First-principles data

- AgNb in No. 123, -3% biaxial strain in the (001) plane: PBEsol ε_⊥ (normal to the (001) plane) 3.242 %
- Ba3B2N4 in No. 19: PBEsol lattice constant a 4.207 Å, length of lattice vector b 10.97 Å, unit cell dimension c 14.60 Å, D_calc 4.827 g/cm3, average nearest-neighbor distance 1.806 Å [expt.: a = 4.247, b = 11.056, c = 14.757 Å (diffraction, on the paper's own axes)]
- GeSi5N8 in No. 6, -3.6% biaxial strain in the (001) plane: MACE-MPA-0+D3(BJ) (machine-learned potential) E_strain 41.29 meV atom⁻¹, avg. in-plane stress (+ = tension) -17.79 GPa
- Al2YLaO6 in No. 155, +2% biaxial strain in the (0001) plane, other dimensions held: PBE average nearest-neighbor distance 2.031 Å, shortest La–X distance (X in the first shell) 2.429 Å, longest La bond length in the first coordination shell 2.429 Å